Calculated properties

MACE-MPA-0 (machine-learned potential) predicts that YSiGeNbO8 (No. 119) has a heat of formation of -2.72 eV atom⁻¹. GGA-PBEsol predicts that ZrTi4N5 (No. 71) has a heat of formation of -1.91 eV atom⁻¹. GGA-PBE predicts that HfZrIn6 (No. 107) (remark: doubtful: it includes the strain energy of another functional's geometry) has a heat of formation of -0.15 eV atom⁻¹. WC gives MoWCo4 (No. 187) (remark: doubtful: it includes the strain energy of another functional's geometry) a heat of formation of -0.01 eV atom⁻¹. MACE-MPA-0 (machine-learned potential) predicts that Al3GaO6 (R3) has a heat of formation of -2.87 eV atom⁻¹. r²SCAN gives MgZnAl4O8 (No. 216) a heat of formation of -3.14 eV atom⁻¹. GGA-PBEsol predicts that CuAu2In3 (No. 156) has a heat of formation of 0.02 eV atom⁻¹. SevenNet-0 (machine-learned potential) gives Ag3GaO3 (No. 155) a heat of formation of -0.50 eV atom⁻¹. PBE+U predicts that Eu3SrF4Br4 (No. 99) has a heat of formation of -3.35 eV atom⁻¹. GGA-PBE predicts that V5Mn5Si6 (No. 157) (remark: not the ground state) has a heat of formation of -0.44 eV atom⁻¹. SCAN gives HfZrTi2O8 (Pm) (remark: doubtful: it includes the strain energy of another functional's geometry) a heat of formation of -3.59 eV atom⁻¹. GGA-PBEsol predicts that ZrNbC2 (No. 166) has a heat of formation of -0.81 eV atom⁻¹. MACE-MPA-0 (machine-learned potential) predicts that BiAl3O6 (No. 8) has a heat of formation of -2.51 eV atom⁻¹. r2SCAN+rVV10 gives NbPt3Se8 (No. 10) (remark: doubtful: it includes the strain energy of another functional's geometry) a heat of formation of -0.49 eV atom⁻¹. GGA-PBEsol gives MgCdO2 (No. 123) a heat of formation of -1.81 eV atom⁻¹. rSCAN gives PtNiGe (No. 194) (remark: doubtful: it includes the strain energy of another functional's geometry) a heat of formation of -0.23 eV atom⁻¹. r²SCAN gives LiLaTa2O7 (No. 119) a heat of formation of -3.22 eV atom⁻¹. r²SCAN predicts that Ta2W2TiC5 (I4/mmm) has a heat of formation of -0.45 eV atom⁻¹. r²SCAN gives TiVO4 (P21/m) (remark: doubtful: it includes the strain energy of another functional's geometry) a heat of formation of -2.95 eV atom⁻¹. GGA-PBE predicts that CrFeBAs (No. 31) has a heat of formation of 0.07 eV atom⁻¹. GGA-PBE predicts that Sn2GeSi (No. 160) has a heat of formation of 0.18 eV atom⁻¹. GGA-PBE gives GeSi2N4 (No. 11) (remark: doubtful: it includes the strain energy of another functional's geometry) a heat of formation of -0.75 eV atom⁻¹. GGA-PBEsol gives Hf6CN5 (No. 164) (remark: doubtful: it includes the strain energy of another functional's geometry) a heat of formation of -1.76 eV atom⁻¹. LDA predicts that SrMg2SnH8 (No. 164) has a heat of formation of -0.08 eV atom⁻¹. LDA gives delta-HfN a heat of formation of -2.21 eV atom⁻¹. In experiments on HfN (Fm-3m), the formation enthalpy is -374 kJ/mol (298 K). GGA-PBEsol gives PtSi (No. 198) a heat of formation of -0.54 eV atom⁻¹. When PtSi (Pnma) is measured, the formation enthalpy is -120 kJ/mol (298.15 K). PET-OMat-S (machine-learned potential) gives WS3 (No. 221) a heat of formation of 0.00 eV atom⁻¹. r²SCAN gives ZrHfC2 (No. 59) a heat of formation of -1.12 eV atom⁻¹. PBE+D3(BJ) predicts that Ta2NbSe2Te4 (Cm) has a heat of formation of -0.55 eV atom⁻¹. MS2 gives LuNbO4 (No. 115) (remark: doubtful: it includes the strain energy of another functional's geometry) a heat of formation of -3.01 eV atom⁻¹. LDA predicts that Hf5CN4 (No. 166) has a heat of formation of -2.00 eV atom⁻¹. LDA gives Ca3SnCl8 (No. 156) a heat of formation of -2.33 eV atom⁻¹.